With B3LYP, we obtain for willemite-II Si3N4 a computed bandgap of 6.09 eV. In experiments on Si3N4 (amorphous), the band gap is 5.0 eV (stoichiometric). Calculations on Co2GeSi in C2/m with PBE yield a computed bandgap of 0.00 eV. With LDA, we obtain for the (100) facet of ordered Mg0.2Cd0.6Hg0.2Te in Imm2, orthorhombic (7.0-Å-thick slab) a computed bandgap of 1.39 eV. With PBEsol, we obtain for ordered Hf0.5Ti0.5GeO4 in Pm, monoclinic a computed bandgap of 3.49 eV. Calculations on the (010) facet of TlAlPAs in Pm, monoclinic (10.4-Å-thick slab) with HSE06+D3(BJ) yield a computed bandgap of 1.45 eV. Calculations on a freestanding sheet of Hf2ZrS6 in R-3, rhombohedral (N = 2 layers) with GLLB-SC yield a computed bandgap of 2.18 eV. Calculations on 2H-ZnS with HSE06@PBE yield a computed bandgap of 3.22 eV. Experiment gives it a band gap of 3.91 eV (2H, 2 K, gap at Gamma). Calculations on the (111) surface of C in Fd-3m (12.3 Å film, hydrogen-capped) with HSE06 yield a computed bandgap of 3.31 eV. Measurements on C (diamond, Fd-3m) find a band gap of 5.47 eV (undoped). With HSE06@PBE, we obtain for the (100) facet of SnCO4 in I-4, tetragonal (7.3-Å-thick slab) a computed bandgap of 4.18 eV. Calculations on the (100) surface of Mg3ZnO4 in I4/mmm (4.3 Å film) with PBE yield a computed bandgap of 2.24 eV. With HSE06, we obtain for the (10-10) surface of wurtzite InN in P63mc (9.1 Å film) a computed bandgap of 1.04 eV. Experiment gives bulk InN (P63mc) a band gap of 0.7 eV (300 K, direct). Calculations on the (101) surface of LiMgN in P42/mmc (11.5 Å film) with PBEsol yield a computed bandgap of 1.26 eV. In the lab, bulk LiMgN (alloy, Fm-3m) shows a band gap of 3.2 eV (photoacoustic spectroscopy).